Simulation summary

LuPdAs in P-62m, #189
functional: r2SCAN
calculated energy gap: 0.00 eV

CdI in P-3m1, #164
functional: HSE06
calculated energy gap: 2.55 eV

CsAcBe4N4 in P4/nbm, #125
functional: HSE06
calculated energy gap: 2.16 eV

ordered Ga0.8Al0.2As in Cmc21, #36
functional: r²SCAN+rVV10
calculated energy gap: 1.35 eV
experiment: Ga0.8Al0.2As (alloy, F-43m): band gap 1.7 eV (film, host layers of quantum well solar cell)

LaTaO2F4 in I4/m
functional: DD-RSH-CAM with spin-orbit coupling
calculated energy gap: 6.96 eV

Rh3TlB2 in P-6m2, #187
functional: r²SCAN+rVV10
calculated energy gap: 0.00 eV

LiCuO2 in C2/m
functional: r2SCAN
calculated energy gap: 0.74 eV

Rb2MgSiTe4 in I-42m, #121
functional: HSE06
calculated energy gap: 2.24 eV

La2O2Te in P-3m1, #164
functional: HSE06
calculated energy gap: 2.05 eV

CdCo2O4 in Fd-3m
functional: HSE06
calculated energy gap: 3.74 eV

SrMgNi4 in F-43m, #216
functional: r2SCAN
calculated energy gap: 0.00 eV

CrFeSb4 in P2/m, #10
functional: r2SCAN
calculated energy gap: 0.00 eV

TlHCO2 in Pnna, #52
functional: r2SCAN
calculated energy gap: 3.71 eV

PdInCl7 in C2/m, #12
functional: HSE06
calculated energy gap: 1.42 eV

Rb2Pt3Tl5 in R-3m, #166
functional: r2SCAN
calculated energy gap: 0.00 eV

NaNbB2O6 in Cc, #9
functional: HSE06
calculated energy gap: 4.96 eV

orthorhombic perovskite ScAlO3
functional: DD-r²SCANH
calculated energy gap: 7.67 eV

rock-salt HfN in Fm-3m, #225
functional: r2SCAN
calculated energy gap: 0.00 eV
experiment: band gap 0 eV (a metal, no gap)

Cs3ScICl5 in C2/c, #15
functional: HSE06
calculated energy gap: 4.34 eV

Ba3(BO3)As in P63/mmc, #194
functional: r²SCAN+rVV10
calculated energy gap: 1.75 eV

β-Li3VO4
functional: DD-r²SCANH
calculated energy gap: 7.57 eV
experiment: optical gap 3.87 eV (single crystal, UV-visible transmission edge)

ordered CdBr1.5Cl0.5 in R-3m, #166
functional: HSE06
calculated energy gap: 4.09 eV

YOCl in R-3m
functional: DD-r²SCANH with spin-orbit coupling
calculated energy gap: 7.27 eV

Li3TaMoN4 in R3m, #160
functional: r2SCAN
calculated energy gap: 0.00 eV